DFT results

bromoform (CHBr3) (No. 173) by HSE06+D3 => volume 26.6 Å³ per atom
Sc3N (R-3c), -1.5% biaxial strain in the (10-10) plane, other dimensions held by GGA-PBEsol => density of states within about 0.2 eV of the Fermi level 1.270 states/eV per atom, energy relative to the unstrained cell 5.999 meV/atom, mean in-plane stress, positive in tension -3.631 GPa
SrGeP2O8 (C2/m), +2.4% biaxial strain in the (001) plane by GGA-PBEsol => onset of strong absorption (10 per μm) 5.085 eV, reflectance at 589 nm 8.068 %, refractive index at 589 nm 1.794, extinction coefficient at 589 nm 0.000, refractive index at 193 nm 1.840, extinction coefficient at 193 nm 0.279
hexagonal MnGa2Al6 intermetallic (No. 189), +2% uniaxial strain along [0001] by r²SCAN (remark: doubtful) => density of states within about 0.2 eV of the Fermi level 0.338 states/eV per atom
monoclinic calcium lead aluminum oxide (CaPbAl2O5) (No. 8) by sX-LDA => calculated smallest direct gap 3.086 eV, median energy of the optical transitions 7.934 eV
tetragonal copper tantalum vanadium telluride (Cu6TaVTe8) (No. 115), +1% biaxial strain in the (110) plane by GGA-PBEsol => volume 25.1 Å³ per atom
tetragonal Pd2NiIn intermetallic (No. 123) by r2SCAN+rVV10 => magnetic moment 0.18 μB per atom
orthorhombic In3Al2B3P8 (No. 16), +2% biaxial strain in the (010) plane by MS2 => calculated smallest direct gap 1.110 eV
V2MnGa (Ama2) by AM05 => density of states within about 0.2 eV of the Fermi level 0.769 states/eV per atom
monoclinic tantalum rhenium sulfide (Ta2ReS6) (No. 8) by r2SCAN+D3(BJ) => formation energy -1.17 eV per atom
orthorhombic ordered Cd0.5Mg0.5O (No. 36) by GGA-PBEsol => elastic Debye temperature 366.5 K
B2S2O9 (C2), at 6 GPa by rev-vdW-DF2 => volume 9.5 Å³ per atom
tetragonal MoFeIr2 intermetallic (No. 123) by r2SCAN+SOC => volume 13.5 Å³ per atom
A15 V3Pt (Pm-3n) by r²SCAN => volume 13.7 Å³ per atom; vs expt.: volume 13.95 Å³/atom (diffraction)
Co2PtAl3 (P4/mmm) by HSE => formation energy -0.66 eV per atom
trigonal strontium scandium hafnium oxide (Sr3Sc2HfO9) (No. 164) by r²SCAN => formation energy -3.26 eV per atom
Sc2Hf5ZrN8 (I4/mmm), -3% biaxial strain in the (110) plane, other dimensions held by MACE-MPA-0 (machine-learned potential) => energy relative to the unstrained cell 47.84 meV/atom, mean in-plane stress, positive in tension -24.20 GPa
ZrCoGe (Pnma), +1% uniaxial strain along [010] by r²SCAN => lattice constant a 6.529 Å, lattice constant b 3.963 Å, lattice constant c 7.142 Å, density 8.007 g/cm³, mean distance to the nearest neighbour 2.508 Å, shortest distance from Zr to its first shell of neighbours 2.736 Å
Ba6SiGeO2 (I-42m), +3% uniaxial strain along [110] by PET-OMat-S (machine-learned potential) => energy relative to the unstrained cell 4.203 meV/atom, uniaxial stress, positive in tension 1.366 GPa
rhombohedral AgCu2Sn4 intermetallic (No. 166) by r2SCAN+SOC => density of states within about 0.2 eV of the Fermi level 0.375 states/eV per atom
tetragonal PtIn3 intermetallic (No. 139) by vdW-DF-cx (remark: doubtful: the cell is unstable against strain in DFT) => elastic constant C11 70.15 GPa, elastic constant C12 88.50 GPa, elastic constant C13 68.07 GPa, elastic constant C33 107.8 GPa, elastic constant C44 -9.03 GPa
cubic TiRhCu4 intermetallic (No. 216) by GGA-PBEsol => formation energy -0.17 eV per atom
SrIrPdO6 (P312) by r²SCAN (remark: doubtful) => mean distance to the nearest neighbour 2.012 Å, mean distance from the Ir site to its 6 nearest neighbours 1.942 Å
PbO2 (I41/amd), +3% biaxial strain in the (100) plane by HSEsol => energy relative to the unstrained cell 17.93 meV/atom, mean in-plane stress, positive in tension 5.788 GPa